With LAK, we obtain for NbP2Ta (P3m1) (remark: doubtful) a DOS within ~0.2 eV of EF of 0.437 states/eV per atom.
With DFT (r2SCAN), we obtain for Zn2SeTe (P3m1) an electron effective mass m* of 0.12 m_0.
With rSCAN, we obtain for AlN (P-6m2) a V/N of 8.8 A^3/atom. When AlN (P63mc) is measured, the volume is 10.43 Å³/atom (diffraction).
Calculations on HfO8TiZr2 (P2) (under +0.75% shear between [010] and [001]) with GLLB-SC yield an electron effective mass m* of 1.25 m_0.
With DFT (r2SCAN), we obtain for F6In3Mn (P4/mnc) a maximum local spin moment of 4.520 Bohr magnetons.
Calculations on a freestanding sheet of VSe2 (vanadium diselenide) with DFT (PBE) yield a ⟨dNN⟩ of 2.504 angstrom, a thickness excluding van der Waals radii of 3.198 angstrom, a lattice parameter a of 3.338 angstrom and a ⟨d⟩ from the V site to its 6 NNs of 2.504 angstrom.
Calculations on CuInW2O8 (C2/c) with DFT (PBEsol) yield a harmonic mean of the directional hole effective masses of 1.591 m_0.
With DFT (PBE), we obtain for AlAs2Ga2P (I-4m2) (biaxially strained by +3% in the (001) plane, cell otherwise fixed) a ⟨dNN⟩ of 2.489 angstrom, a smallest first-neighbour distance of phosphorus of 2.464 angstrom and a maximum distance from P to its first-shell neighbors of 2.464 angstrom.
Calculations on Al2Cu (P-3m1) with EAM (force field) yield a minimum optical phonon frequency ω_min at the Γ point (imaginary modes negative) of 138.8 cm^-1.
With DFT (PBE), we obtain for BrPSc2 (P4/mmm) (at 12 GPa) a V/N of 16.8 A^3/atom.
With DFT (PBE), we obtain for AgGaRe2 (P4/mmm) a DOS within ~0.2 eV of EF of 0.874 states/eV per atom and a mean Fermi speed of 4.373 10⁵ m/s.
Calculations on La2O6ScTi (P4/mmm) (at 2 GPa) with PET-OMat-S (machine-learned potential) yield a V/N of 12.8 A^3/atom.
Calculations on Ti5NiAs2 (I4/mcm) with DFT (PBE) yield a lattice parameter a of 9.944 angstrom and a cell length c of 4.972 angstrom.
With GLLB-SC, we obtain for tetragonal strontium titanate (I4/mcm) (remark: doubtful) a harmonic mean of the directional hole effective masses of 1.669 m_0.
With DFT (PBEsol), we obtain for Nb2C (diniobium carbide) (R-3m) (remark: without LO-TO splitting) an ω_max(Γ) of 659 cm^-1.
Calculations on Ni2RuSi6 (P-3m1) with DFT (PBE) yield a lattice parameter a of 3.883 angstrom, a cell length c of 9.637 angstrom, a theoretical density of 5.106 g cm⁻³ and a ⟨dNN⟩ of 2.370 angstrom.
With DFT (PBEsol), we obtain for Al2As3In4Sb3 (P3m1) (uniaxial strain ε = +0.8% along [11-20]) a lattice parameter a of 4.374 angstrom, a cell length c of 21.38 angstrom, a theoretical density of 5.141 g cm⁻³, a ⟨dNN⟩ of 2.630 angstrom, a smallest first-neighbour distance of antimony of 2.663 angstrom and a maximum distance from Sb to its first-shell neighbors of 2.834 angstrom.
Calculations on CrKO3Y (Imm2) with DFT (PBEsol) (remark: not the ground state; doubtful) yield a maximum local spin moment of 2.224 Bohr magnetons.
Calculations on La3CrGeSi (Pnma) with DFT (PBE) yield a magnetization M of 0.51 Bohr magnetons per atom.
With DFT (PBE), we obtain for 2H-silicon carbide (at 15 GPa) a computed energy gap of 2.19 eV. When SiC (2H, P63mc) at ambient pressure is measured, the band gap is 3.3 eV (indirect).
Calculations on K4P2Zn (R-3m) (under biaxial strain of +0.5% in the (0001) plane) with DFT (PBEsol) (remark: without LO-TO splitting) yield an ω_max(Γ) of 414 cm^-1. When unstrained K4P2Zn (R-3m) is measured, the highest zone-centre phonon is 415 cm⁻¹ (powder, far-infrared absorption).
With RPBE, we obtain for Sr3MgNb2O9 (strontium magnesium niobate) (P-3m1) (uniaxial strain ε = +0.5% along [11-20]) (remark: doubtful: it includes the strain energy of another functional's geometry) a strain-induced change in total energy of -1.069 meV atom⁻¹.
With PET-OMat-S (machine-learned potential), we obtain for AsBr6Cs2Rb (Fm-3m) (under biaxial strain of +1% in the (001) plane) a V/N of 42.8 A^3/atom.
Calculations on trigonal antimony triiodide with PBE+D3(BJ) yield a computed smallest direct gap of 2.011 eV. When it is measured, the band gap is 2.3 eV.
With DFT (PBEsol), we obtain for FeB-type titanium monosilicide (uniaxial strain ε = -1% along [010]) a lattice parameter a of 6.482 angstrom, a unit-cell parameter b of 3.586 angstrom, a cell length c of 4.970 angstrom, a theoretical density of 4.366 g cm⁻³, a ⟨dNN⟩ of 2.462 angstrom and a smallest first-neighbour distance of silicon of 2.381 angstrom. In experiments on TiSi (Pnma), a = 6.55, b = 3.64, c = 4.99 Å (published cell of synthetic TiSi, on the paper's own axes). In experiments on unstrained TiSi (orthorhombic, Pnma), the density is 4.32 g/cm³ (theoretical density).
With PET-MAD-S 1.6 (machine-learned potential), we obtain for AuGaGeTe4 (Aem2) a formation energy per atom of -0.13 eV atom⁻¹.
Calculations on Cs4HfSnCl12 (R-3m) (+1.5% biaxial strain in the (10-10) plane) with DFT (PBEsol) yield a computed energy gap of 2.95 eV.
With DFT (r2SCAN), we obtain for Fe3SO6 (R3) a DOS within ~0.2 eV of EF of 0.509 states/eV per atom, a spin polarisation in the vicinity of the Fermi level of -91.95 % and a maximum local spin moment of 3.827 Bohr magnetons.
With DFT (PBEsol), we obtain for CCsNTe (Pnma) a computed smallest direct gap of 3.009 eV.
With PET-OMAD-S (machine-learned potential), we obtain for Al2Nb (I4/mmm) (at 9 GPa) a minimum optical phonon frequency ω_min at the Γ point (imaginary modes negative) of 264.9 cm^-1.
With DFT (LDA), we obtain for MoReSe4 (P-6m2) (lattice fixed to that of MoReS4) (remark: doubtful) a DOS within ~0.2 eV of EF of 0.419 states/eV per atom.
With DFT (PBE), we obtain for Hf2KO6Sc (Amm2) (at 2.5 GPa) a maximum distance from K to its first-shell neighbors of 3.620 angstrom and a (V − V0)/V0 of -1.780 %.